Calculated properties

Calculations on ordered Sn$_{0.5}$Si$_{0.2}$Ge$_{0.3}$ in R3m, #160 with GFN1-xTB (tight binding) yield an energy of mixing from SnGe and SnSi in the R3m structure of -12.38 meV/atom. With PBE+D3, we obtain for InAlO$_{3}$ in R3c, #161 (remark: doubtful: it includes the strain energy of another functional's geometry) a formation energy of -2.3 eV per atom. With PBEsol, we obtain for a substitutional As impurity at the Si site (next to 4 Co and 6 Ni) in CoNi$_{3}$Si$_{2}$ in Pmc2$_{1}$, #26 (1/8 substitution) a density of states within about 0.4 eV of the Fermi level of 0.493 states/eV per atom. Calculations on the (11-20) surface of InAl3N4 in P3m1 (8.0 Å film) with HSE06@PBE yield a calculated smallest direct gap of 2.522 eV. As measured, SiO2 (amorphous) has an ionisation energy of 9.4 eV. With LDA, we obtain for the (001) surface of α-cristobalite SiO2 in P41212 (10.6 Å film) an ionization potential of 8.4 eV. Calculations on a free-standing 2D crystal of MoNbS$_{4}$ with r2SCAN (remark: doubtful) yield a density of states within about 0.4 eV of the Fermi level of 0.433 states/eV per atom. With GFN1-xTB (tight binding), we obtain for MoSi4C5 in R3m a bulk modulus of 173 GPa. Measurements on bulk Lu (P63/mmc) find a band gap of 0 eV (a metal, no gap). With WC, we obtain for the (11-20) surface of Lu in P63/mmc (8.6 Å film) a calculated band gap of 0.0 eV.